Calculated properties

1. post-perovskite IrCaO3: r²SCAN (remark: the magnetic order is undecided) magnetization M 0.00 Bohr magnetons per atom; vs observed: saturation moment per atom 0.008 μB (polycrystal, 5 K, SQUID magnetometry)
2. In2Cu2Te3S in C2, #5, hydrogen interstitial (H_i): r2SCAN+rVV10, against HSE06's band edges min(ET − EV, EC − ET) for the deepest defect level 0.36 eV, donor level below the CBM 0.36 eV, acceptor charge transition level referenced to the VBM 0.63 eV, formation energy of H_i⁺ at the VBM 1.23 eV
3. Hf6C5N in C2/m, #12, anion: N: r²SCAN ΔE_hydrolysis (to NH3) -1.63 eV per H₂O
4. melilite-type CoCa2Si2O7: r2SCAN+U magnetization M 0.00 Bohr magnetons per atom